{"compound": "LaNiCuSi", "space_group": "P63mc", "method": "GGA-PBEsol", "elastic constant C33 [GPa]": 136.3, "elastic constant C44 [GPa]": 22.30, "Poisson's ratio (Hill average)": 0.339, "longitudinal speed of sound in a polycrystal [km/s]": 4.730, "transverse speed of sound in a polycrystal [km/s]": 2.337, "elastic Debye temperature [K]": 300.3}
{"compound": "CrB-type CaSi", "space_group": "Cmcm", "system": "-2% uniaxial strain along [100]", "measured": "unstrained CaSi (Cmcm): volume 24.22 Å³/atom (diffraction)", "method": "HSE", "volume [Å³/atom]": 23}
{"compound": "LaPt2Al2", "space_group": "P4/mmm", "method": "vdW-DF3-opt2", "density of states within about 0.2 eV of the Fermi level [states/eV per atom]": 0.617}
{"compound": "W2IrRh", "space_group": "Pmm2", "method": "LDA", "density of states within about 0.2 eV of the Fermi level [states/eV per atom]": 0.654, "mean Fermi velocity [10⁵ m/s]": 5.573}
{"compound": "AlGaPSb", "space_group": "Pmm2", "method": "r²SCAN", "calculated smallest direct gap [eV]": 0.729}
{"compound": "SnHfSi2O8", "space_group": "C2/m", "method": "PET-OMAD-S (machine-learned potential)", "shear modulus (Hill average) [GPa]": 130.2, "Young's modulus (Hill average) [GPa]": 331.6, "Poisson's ratio (Hill average)": 0.273, "longitudinal speed of sound in a polycrystal [km/s]": 7.921, "transverse speed of sound in a polycrystal [km/s]": 4.425, "elastic Debye temperature [K]": 680.4}
{"compound": "TiSi3C4", "space_group": "R3m", "method": "PET-OMAD-S (machine-learned potential)", "bulk modulus [GPa]": 195}
{"compound": "Cu2LiCsBr4", "space_group": "I222", "system": "+0.5% [100] uniaxial strain", "method": "HSE", "calculated band gap [eV]": 3.7}
{"compound": "W10AgAu", "space_group": "C2/m", "method": "MACE-MPA-0 (machine-learned potential)", "shear modulus (Hill average) [GPa]": 54.11, "Young's modulus (Hill average) [GPa]": 151.7, "Poisson's ratio (Hill average)": 0.402, "longitudinal speed of sound in a polycrystal [km/s]": 4.227, "transverse speed of sound in a polycrystal [km/s]": 1.714, "elastic Debye temperature [K]": 228.8}
{"compound": "ZnGeTeO6", "space_group": "P312", "method": "SevenNet-l3i5+D3(BJ) (machine-learned potential)", "lowest optical phonon at the zone centre (negative if imaginary) [cm⁻¹]": 115.2}
{"compound": "CdMgCs2As2", "space_group": "P-4m2", "method": "PET-OMAD-S (machine-learned potential)", "elastic constant C44 [GPa]": 11.51, "Poisson's ratio (Hill average)": 0.229, "longitudinal speed of sound in a polycrystal [km/s]": 2.927, "transverse speed of sound in a polycrystal [km/s]": 1.736, "elastic Debye temperature [K]": 184.0}
{"compound": "Cd5SSe3Te", "space_group": "R3m", "system": "-2.4% uniaxial strain along [11-20]", "method": "Stillinger-Weber (force field)", "energy relative to the unstrained cell [meV/atom]": 3.869, "uniaxial stress, positive in tension [GPa]": -1.843}
{"compound": "RbK3Na2As2", "space_group": "P3m1", "system": "-1% uniaxial strain along [11-20]", "method": "GGA-PBEsol", "remark": "without LO-TO splitting", "top optical phonon [cm-1]": 165}
{"compound": "Sc2Te2O6ClF", "space_group": "Pm", "method": "GGA-PBEsol", "calculated band gap [eV]": 3.1}
{"compound": "Sr2BaO3", "space_group": "Immm", "method": "Hartree-Fock+SOC", "calculated smallest direct gap [eV]": 11.76}
{"compound": "chalcopyrite-type ZnGeP2", "measured": "volume 20.05 Å³/atom (diffraction)", "method": "HSEsol+SOC", "volume [Å³/atom]": 20}
{"compound": "RhZn7", "space_group": "Fm-3m", "method": "GGA-PBEsol", "bulk modulus [GPa]": 125}
{"compound": "ScRhAu2", "space_group": "I4/mmm", "method": "r²SCAN", "phonon-limited resistivity at 300 K [μΩ cm]": 16}
{"compound": "PtPdSe4", "space_group": "C2/m", "system": "+0.75% biaxial strain in the (100) plane", "method": "r2SCAN+D3(BJ)", "density of states within about 0.2 eV of the Fermi level [states/eV per atom]": 0.308, "energy relative to the unstrained cell [meV/atom]": 1.206, "mean in-plane stress, positive in tension [GPa]": 1.260}
{"compound": "OsSi2", "space_group": "P4/mmm", "method": "r²SCAN", "lowest optical phonon at the zone centre (negative if imaginary) [cm⁻¹]": 179.4}
{"compound": "GeTaSi2C3Sn", "space_group": "Cm", "method": "HSE", "energy of formation [eV/atom]": 0.4}
{"compound": "Hf2ZnCu", "space_group": "P4/mmm", "method": "WC", "energy of formation [eV/atom]": -0.2}
{"compound": "Ga3B4P7", "space_group": "I-4m2", "method": "MACE-MPA-0 (machine-learned potential)", "bulk modulus [GPa]": 103}
{"compound": "AlCo2Pt", "space_group": "I-4m2", "method": "LDA", "density of states within about 0.2 eV of the Fermi level [states/eV per atom]": 1.081, "mean Fermi velocity [10⁵ m/s]": 2.207, "spin polarisation near the Fermi level [%]": -53.18, "largest spin moment on one atom [μB]": 1.418}